Calculated properties

formula & symmetry & theory & volume per atom [Å³/atom] & experiment \\
\hline
HfO2 & P42/nmc & PBEsol & 10.8 & HfO2 (P21/c): volume = 11.53 Å³/atom (diffraction) \\
copper indium diselenide & P6$_{3}$/mmc & SevenNet-0 (machine-learned potential) & 27.2 & CuInSe2 (I-42d): volume = 24.26 Å³/atom (diffraction) \\